Within r²SCAN+rVV10, monoclinic TlNbOI4 (C2) is found to have a shear modulus μ of 13 GPa and a tensile modulus of 31 GPa.

Within r2SCAN, orthorhombic Nd3Ir (Pnma) is found to have a formation energy from the elements of -0.51 eV atom⁻¹.

A (310) slab of perovskite Ti3AlC was studied in r²SCAN+rVV10, where its surface formation energy equals 2.73 J/m2.

Within r2SCAN, Co12Ni17 (I-43m) is found to have a formation energy from the elements of 0.06 eV atom⁻¹.

Within r2SCAN, tetragonal NdNi2Sb2 (P4/nmm) (remark: 4f moments left out) is found to have a net spin moment of 0.00 μB per atom.

A neutral missing Nb atom in orthorhombic NbNiGe (Pnma) (niobium-rich environment) was studied in PBEsol, where its formation energy E_f equals 2.35 eV.

NaCl-type tin antimonide was studied in r²SCAN+rVV10, where its mean atomic volume equals 28.4 Å³ per atom. Measurements on it find a volume of 28.79 Å³/atom (diffraction).

cubic Cs16Ag7Nd8SnBr48 (Fm-3m) was studied in HSEsol, where its formation energy from the elements equals -1.72 eV atom⁻¹.

monoclinic LaPt2Al3 (C2/m) was studied in r2SCAN, where its shear modulus μ equals 46 GPa and its tensile modulus equals 122 GPa.

Within r²SCAN+rVV10, Tl2Se5 (C2/m) is found to have a net spin moment of 0.00 μB per atom.

rhombohedral Ca3SnSe4 (R-3m) was studied in the study of doping limits (r²SCAN+rVV10, against HSE06's band edges), where its p-type Fermi-level pinning energy above the valence-band maximum equals -0.44 eV and its EC − EF at the n-type doping limit equals 1.06 eV.

Within r²SCAN+rVV10, orthorhombic ScNiSi (Pnma) is found to have a net spin moment of 0.00 μB per atom.